[HSE06] monoclinic NbLaO₄ (P2/c): calculated energy gap = 5.0 eV [experiment: NbLaO4 (C2/c): optical gap 4.35 eV (from a fit that allows for excitons, at an unstated temperature, by diffuse reflectance, on a powder)]
[HSE06] rhombohedral AgRuSr₂O₆ (R3), Ba_Sr defect (6-fold site), 1 in 8: calculated maximum gap around the Fermi energy = 0.891 eV, calculated gap between the highest occupied and lowest unoccupied levels = 0.891 eV, net spin magnetic moment per cell = 4 μ_B, largest on-site spin moment = 1.564 μ_B
[rVV10] hexagonal ordered NbS₀.₅Se₁.₅ (P6̄m2), V_Se⁰ defect (site 3 of 3), 36-atom cell: electronic DOS in a window of about ±0.4 eV centered on the Fermi energy = 0.740 states/eV per atom
[PBEsol] monoclinic NbTaAlLaO₈ (P2): E_f = -3.0 eV per atom
[SevenNet-l3i5 (machine-learned potential)] monoclinic ordered Mg₀.₂₅Cd₀.₅Zn₀.₂₅O (Cm): E_f = -1.5 eV per atom
[rev-vdW-DF2] monoclinic PdLa₄PS₂ (P2/m): electronic DOS in a window of about ±0.4 eV centered on the Fermi energy = 0.626 states/eV per atom
[HSE06] Ba8Rh3Ag (R-3m), neutral Ba vacancy (next to 1 Ag and 2 Rh), 24-atom cell, from the pure elements (remark: doubtful: it includes the strain energy of another functional's geometry): defect formation enthalpy ΔHf = 1.2 eV
[PBEsol] tetragonal NiNbSi₂ (P4/nmm), (100) surface, 8.9 Å film: magnetization M = 0.0 μB per atom
[HSE06] tetragonal InRh₂U₂ (P4/mbm): magnetization M = 0.8 μB per atom
[vdW-DF2] rhombohedral AgPdPt₂Mg₄ (R3̄m), (112̄0) surface, 11.2 Å film: work function Φ = 4.3 eV
[PBEsol] monoclinic GaAg₂Sr₂ (C2/c), (100) surface, 5.0 Å film: electronic DOS in a window of about ±0.2 eV centered on the Fermi energy = 0.736 states/eV per atom
[PBEsol+DMFT] tetragonal VNb₄Ta₃Zr₄N₄ (I4mm): largest local d moment surviving at long times in the paramagnet = 0.303 μ_B, largest unscreened (instantaneous) d-shell local moment = 1.905 μ_B, QP mass enhancement = 1.099